According to HSE06 hybrid DFT, KNaLi2Te2 in P4mm has a calculated smallest valence-to-conduction band gap at the same k-point of 2.810 eV.
At the MVS level, Sc2OSeF2 in R-3m shows a calculated smallest valence-to-conduction band gap at the same k-point of 2.424 eV.
At the TASK level, GeZr2S3Se3 in P3m1 shows a calculated smallest valence-to-conduction band gap at the same k-point of 1.463 eV.
According to HSE06 hybrid DFT, Mg2SbN3 in Cmc2_1 (keeping the Mg2AsN3 lattice) has a calculated smallest valence-to-conduction band gap at the same k-point of 3.179 eV.
According to DD-r2SCANH+SOC, K2TaNbO6 in Imm2 (-1% biaxial strain in the (010) plane) (remark: doubtful: the cell's symmetry or starting geometry may have kept it from a lower structure) has a calculated smallest valence-to-conduction band gap at the same k-point of 3.646 eV.
According to GW (G0W0@r2SCAN), MgZnO2 in P4/mmm (ε = +1% along [110], all other strain components zero) has a calculated smallest valence-to-conduction band gap at the same k-point of 4.910 eV. In the lab, MgZnO2 (alloy, P63mc) shows a band gap of 4.5 eV (film).
According to HSE06+D3, AgNCO in P2_1/m (-4.5% uniaxial strain parallel to [100]) has a calculated smallest valence-to-conduction band gap at the same k-point of 4.708 eV.
According to HLE17, Ge4SeTe3 in Cmmm has a calculated smallest valence-to-conduction band gap at the same k-point of 0.605 eV.
At the DFT (PBEsol) level, ZnCd2C3N6 in C2/m (under biaxial strain of -1% in the (010) plane) shows a calculated smallest valence-to-conduction band gap at the same k-point of 2.385 eV.
At the DFT (PBEsol) level, CdHgZn2Se4 in P-42m shows a calculated smallest valence-to-conduction band gap at the same k-point of 0.293 eV.
At the HSE06 hybrid DFT level, MgGaNO in Pca2_1 shows a calculated smallest valence-to-conduction band gap at the same k-point of 3.461 eV.
According to HSE06 hybrid DFT, chalcopyrite AgGaS2 in I-42d has a calculated smallest valence-to-conduction band gap at the same k-point of 2.253 eV. In the lab, AgGaS2 (I-42d) shows a band gap of 2.73 eV (chalcopyrite, 300 K).
At the r2SCAN meta-GGA level, LaLu3N2Se2F2 in Cm shows a calculated smallest valence-to-conduction band gap at the same k-point of 2.214 eV.
According to GLLB-SC, TiCl4 in I-42m has a calculated smallest valence-to-conduction band gap at the same k-point of 5.464 eV.
At the r2SCANh level, CsKH2Br4 in I422 shows a calculated smallest valence-to-conduction band gap at the same k-point of 5.707 eV.
According to GW (G0W0@r2SCAN), CdB2TiO6 in R-3 has a calculated smallest valence-to-conduction band gap at the same k-point of 5.021 eV.